Task: estimate the DFT-PBEsol result for WMoB [P3m1].
Answer: energy of formation -0.19 eV per atom

Task: estimate the DFT-r2SCAN result for D022 titanium trialuminide.
Answer: volume 15.7 Å³ per atom

Task: estimate the optB86b-vdW result for RhRu [No. 123].
Answer: computed band gap 0.00 eV

Task: estimate the DFT-PBEsol result for delta-hafnium(III) nitride.
Answer: electrons' mean free path at 300 K 6.032 nm

Q: What does DFT-r2SCAN give for B2 ruthenium monoaluminide (under biaxial strain of -1% in the (001) plane)?
A: The volume is 13.1 Å³ per atom.
Experiment gives unstrained RuAl (Pm-3m) a volume of 13.39 Å³/atom (diffraction).

Q: What does PET-MAD-S 1.6 (machine-learned potential) give for AlCNb [No. 160]?
A: The bulk modulus is 161 GPa.

Q: What does DFT-PBEsol give for hcp Y [P63/mmc]?
A: The volume is 31.4 Å³ per atom.
Experiment gives Y (P63/mmc) a volume of 33.79 Å³/atom (diffraction).

Q: What does DFT-r2SCAN give for B2 AgCd (at a pressure of 6 GPa)?
A: The computed band gap is 0.00 eV.
Measurements on AgCd (Pm-3m) at ambient pressure find a band gap of 0 eV (metallic, no gap).

Task: estimate the HSE06@PBE result for rock-salt MgS [Fm-3m].
Answer: computed band gap 3.90 eV

Q: What does DFT-PBEsol give for IrRhPt2 [P3m1]?
A: The elastic constant C13 is 211.2 GPa, the elastic constant C33 is 473.7 GPa, the elastic constant C44 is 74.14 GPa, the Drude plasma energy (mean over directions) is 6.702 eV, the Drude plasma energy (in the basal plane) is 7.342 eV and the Drude plasma energy (along c) is 5.191 eV.

Q: What does TPSS give for cubic double perovskite barium magnesium tungstate (remark: doubtful: it includes the strain energy of another functional's geometry)?
A: The energy of formation is -2.81 eV per atom.

Task: estimate the DFT-PBEsol result for CuAu-ordered Ga2PAs [P-4m2] (+2.25% biaxial strain in the (001) plane, other dimensions held).
Answer: computed band gap 0.66 eV
Measurements on unstrained Ga2PAs (alloy, F-43m) find a band gap of 2.0 eV (300 K).

Q: What does PBEsol+D3 give for rutile magnesium difluoride (ε_[001] = -1%, uniaxial)?
A: The volume is 11.0 Å³ per atom.
In the lab, unstrained MgF2 (P42/mnm) shows a volume of 10.88 Å³/atom (diffraction).

Q: What does optB86b-vdW give for B2 CuPd [No. 221]?
A: The computed band gap is 0.00 eV.
In the lab, CuPd (Pm-3m) shows a band gap of 0 eV (metallic, no gap).

Task: estimate the MS2 result for SiW [No. 221].
Answer: volume 13.8 Å³ per atom

Q: What does DFT-PBEsol give for Al2InN3 [No. 164]?
A: The bulk modulus is 229 GPa.

Q: What does DFT-PBEsol give for B1 yttrium(III) nitride?
A: The longitudinal speed of sound in a polycrystal is 7.573 km/s, the transverse speed of sound in a polycrystal is 4.641 km/s and the elastic Debye temperature is 628.4 K.

Q: What does HSE06@PBE give for antifluorite sodium monosulfide [No. 225]?
A: The computed band gap is 3.48 eV.

Task: estimate the DFT-PBEsol result for VSb2 [I4/mcm] (on the lattice of TiSb2).
Answer: resistivity times mean free path, ρλ (mean over directions) 15.54 10⁻¹⁶ Ω m², resistivity times mean free path, ρλ (in the basal plane) 17.96 10⁻¹⁶ Ω m² and resistivity times mean free path, ρλ (along c) 12.24 10⁻¹⁶ Ω m²

Task: estimate the DFT-PBEsol result for monoclinic ZrO2 [P21/c] (at 3 GPa).
Answer: shear modulus (Hill average) 94.23 GPa, Young's modulus (Hill average) 238.5 GPa, Poisson's ratio (Hill average) 0.266, longitudinal speed of sound in a polycrystal 7.032 km/s and transverse speed of sound in a polycrystal 3.972 km/s
As measured, ZrO2 (monoclinic, P21/c) at ambient pressure has a shear modulus of 96.5 GPa, a Young's modulus of 241 GPa and a Poisson's ratio of 0.3 (ceramic). As measured, ZrO2 (phase not stated) at ambient pressure has a longitudinal speed of sound of 7020 m/s (ceramic, sample density 5.70 g/cm3) and a transverse speed of sound of 3660 m/s (ceramic, sample density 5.70 g/cm3).

Q: What does DFT-PBEsol give for rutile germanium(IV) oxide?
A: The shear modulus (Hill average) is 131.1 GPa, the Young's modulus (Hill average) is 330.2 GPa, the elastic constant C11 is 289.4 GPa, the elastic constant C12 is 172.1 GPa and the elastic constant C13 is 167.5 GPa.
As measured, it has a shear modulus of 150 GPa (tetragonal), a Young's modulus of 378 GPa (tetragonal, isotropic average), a C11 of 337.2 GPa (single crystal, ultrasonics), a C12 of 188.2 GPa (rutile structure, 298 K) and a C13 of 187.4 GPa (rutile structure, 298 K).

Q: What does DFT (LDA) give for Ba2NH [R-3m]?
A: The volume is 22.2 Å³ per atom.
In the lab, Ba2NH (R-3m) shows a volume of 23.97 Å³/atom (293 K, diffraction).

Q: What does revPBE give for C2Ta2VW [No. 156]?
A: The volume is 13.1 Å³ per atom.

Task: estimate the PET-OMat-S (machine-learned potential) result for NiAs-type nickel monotelluride (remark: without LO-TO splitting).
Answer: top optical phonon 190 cm⁻¹

Task: estimate the PET-OMAD-S (machine-learned potential) result for BeTe [F-43m] (+2.25% biaxial strain in the (001) plane, other dimensions held).
Answer: energy relative to the unstrained cell 9.052 meV/atom and mean in-plane stress, positive in tension 2.774 GPa

Task: estimate the DFT-PBEsol result for rock salt silver monobromide [No. 225] (at a pressure of 2 GPa).
Answer: Poisson's ratio (Hill average) 0.415, longitudinal speed of sound in a polycrystal 3.319 km/s, transverse speed of sound in a polycrystal 1.264 km/s and elastic Debye temperature 152.2 K
When AgBr (Fm-3m) at ambient pressure is measured, the Poisson's ratio is 0.401 (isotropic-solid value), the longitudinal speed of sound is 3.06 km/s (low temperature, LA phonon velocity near zone centre) and the Debye temperature is 144 K.

Task: estimate the DFT-PBEsol result for zinc telluride.
Answer: longitudinal speed of sound in a polycrystal 3.818 km/s, transverse speed of sound in a polycrystal 2.053 km/s and elastic Debye temperature 224.8 K
In experiments on it, the longitudinal speed of sound is 3.8 km/s (298 K) and the Debye temperature is 220 K.

Q: What does PET-MAD-S 1.6 (machine-learned potential) give for hexagonal close-packed metallic silver (+1% (0001) biaxial strain, out-of-plane dimension fixed) (remark: without LO-TO splitting)?
A: The top optical phonon is 155 cm⁻¹.

Task: estimate the DFT-PBEsol result for AsNbSi [No. 129] (under biaxial strain of -1% in the (001) plane).
Answer: resistivity times mean free path, ρλ (along c) 67.34 10⁻¹⁶ Ω m², energy relative to the unstrained cell 3.650 meV/atom and mean in-plane stress, positive in tension -3.808 GPa

Q: What does DFT-PBEsol give for AlB2-type TiB2 [P6/mmm] (-4.5% biaxial strain in the (0001) plane, other dimensions held)?
A: The density of states within about 0.2 eV of the Fermi level is 0.112 states/eV per atom, the Drude plasma energy (mean over directions) is 4.119 eV, the Drude plasma energy (in the basal plane) is 4.173 eV, the Drude plasma energy (along c) is 4.011 eV, the resistivity times mean free path, ρλ (mean over directions) is 20.90 10⁻¹⁶ Ω m² and the resistivity times mean free path, ρλ (in the basal plane) is 19.92 10⁻¹⁶ Ω m².

Task: estimate the DFT-PBEsol result for burnt lime (at a pressure of 16 GPa).
Answer: hole mass (harmonic mean over directions) 0.788 m_e, shear modulus (Hill average) 100.2 GPa, Young's modulus (Hill average) 254.1 GPa, elastic constant C11 380.3 GPa and elastic constant C12 83.48 GPa
In the lab, CaO (Fm-3m) at ambient pressure shows a shear modulus of 76.1 GPa (polycrystal, 298 K) and a Young's modulus of 200 GPa (ceramic). In the lab, CaO (NaCl type, Fm-3m) at ambient pressure shows a C12 of 59 GPa (single crystal, 298 K, adiabatic). In the lab, CaO (cubic, Fm-3m) at ambient pressure shows a C11 of 224 GPa.

Task: estimate the SCAN result for CaGe2Pd2 [No. 139].
Answer: density of states within about 0.2 eV of the Fermi level 0.482 states/eV per atom